DFT results

formula; space group; theory; volume [Å³ per atom]; experiment
BaSi; Cmcm; DFT-PBEsol; 30.1; volume 30.97 Å³/atom (diffraction)